First-principles data

orthorhombic ordered Ta0.5Nb0.5N (Pmm2); PET-OMAD-S (machine-learned potential); lowest Γ-point phonon frequency excluding acoustic modes (imaginary reported as negative) 190.8 cm^-1
Ge1 S2 Sb2 Te2, atomically thin sheet, biaxially strained in plane by +0.8%; HSE06@PBE (remark: doubtful); electron affinity (EA) 5.32 eV
ReMoO6 (P4/mmm), at 2.5 GPa; MACE-MPA-0 (machine-learned potential); average volume per atom 13.8 Å^3/atom
trigonal Ag1 Ni1 Pd1 Sn1 (P3m1); r²SCAN (remark: doubtful: it includes the strain energy of another functional's geometry); E_f 0.20 eV atom⁻¹
rhombohedral O12 Sb5 Sc1 (R-3m); GGA-PBEsol; E_f -1.59 eV atom⁻¹
trigonal As1 Bi1 Ca1 Pb2 (P3m1); PW91; electronic DOS in a window of about ±0.2 eV centered on the Fermi energy 0.338 states/eV per atom
tetragonal O6 Sn1 Sr2 Ti1 (P4/mmm); optB88-vdW; computed energy band gap 1.85 eV
monoclinic zinc pyroarsenate (C2/m), +1% (100) biaxial strain; GGA-PBE; longest O bond length in the first coordination shell 1.747 Å; lattice strain perpendicular to the (100) planes -1.065 %
trigonal C1 Ge1 Pb1 Si1 (P3m1); SCAN; electronic DOS in a window of about ±0.4 eV centered on the Fermi energy 0.189 states/eV per atom
tetragonal Ag2 Cu5 Mn3 (P4/mmm); MACE-MPA-0 (machine-learned potential); single-crystal elastic constant C44 74.87 GPa; isotropic Poisson ratio (VRH) 0.364; polycrystalline longitudinal sound velocity 4.189 km s⁻¹; transverse elastic wave velocity in the polycrystal 1.935 km s⁻¹; Debye temperature from elastic constants 269.2 K
triclinic Nb2 O10 Ta1 V1 (P1), -4.5% (010) biaxial strain; GGA-PBE; longest Nb bond length in the first coordination shell 2.220 Å; lattice strain perpendicular to the (010) planes 4.649 %
MnCoSb2As2 (Pm), at 4 GPa; GGA-PBE; net magnetization 0.14 μ_B/atom
rhombohedral ordered HgTe0.5S0.5 (R-3m); PET-OMat-S (machine-learned potential); average volume per atom 25.4 Å^3/atom
21R-SiC (R3m), +1.5% uniaxial strain along [0001]; GGA-PBEsol; computed Eg^dir 2.836 eV [observed: unstrained SiC (cubic, F-43m): smallest direct gap = 6.0 eV (300 K)]
monoclinic ordered Al2Se1.5Te1.5 (P2/m), +1% (001) biaxial strain; PBE+D3(BJ); a 6.697 Å; cell length b 3.802 Å; lattice parameter c 9.584 Å; mass per unit volume 4.952 g/cm3; avg. NN distance rNN 2.583 Å; shortest center-to-vertex distance in the Se coordination polyhedron 2.456 Å
Ge1 Mn1 P2 S6, atomically thin sheet, in the unit cell of MnP2GeSe6; GGA-PBEsol; avg. NN distance rNN 2.192 Å; thickness t measured between outermost atomic centres 3.145 Å; d_avg (S site to first-shell neighbours) 2.062 Å
trigonal Al5 As3 Ga1 P3 (P3m1); HSE; computed Eg^dir 2.542 eV
Ga3PAs2 (P63mc); HSE06@PBE; computed energy band gap 1.50 eV
Co2SiGe (P4/mmm), -1% uniaxial strain along [110]; vdW-DF2; electronic DOS in a window of about ±0.2 eV centered on the Fermi energy 0.704 states/eV per atom; avg. Fermi velocity vF 3.279 10⁵ m/s; electron spin polarization in an energy window around EF -45.65 %; maximum atom-resolved spin moment 0.613 μB
orthorhombic Cu1 Ir1 Mn2 (Pmmm), +1.2% axial strain in the [100] direction; GGA-PBE; average volume per atom 13.2 Å^3/atom
η-Cu2In (P63/mmc); optB88-vdW (remark: doubtful: it includes the strain energy of another functional's geometry); E_f 0.12 eV atom⁻¹ [observed: formation enthalpy = -24 kJ/mol (η)]
In3GaAs4 (P-43m), +1.6% uniaxial strain along [111], other dimensions held; vdW-DF-cx; strain energy 2.174 meV per atom; longitudinal stress in uniaxial tension (+) or compression (−) 1.575 GPa
α-sodium molybdate, +1% axial strain in the [001] direction; r²SCAN; mass per unit volume 3.650 g/cm3; avg. NN distance rNN 1.946 Å; shortest center-to-vertex distance in the Na coordination polyhedron 2.376 Å; longest Na bond length in the first coordination shell 2.410 Å; mean lateral strain ε_lat -0.224 % [observed: unstrained Na2MoO4 (cubic, H1_1 type, Fd-3m): density = 3.6 g/cm³]
tetragonal PbTiO3 (P4mm); LDA (remark: doubtful: it relaxed to a cell whose proportions differ from the given one's by over 8%); average volume per atom 12.0 Å^3/atom [observed: volume = 12.62 Å³/atom (298 K, diffraction)]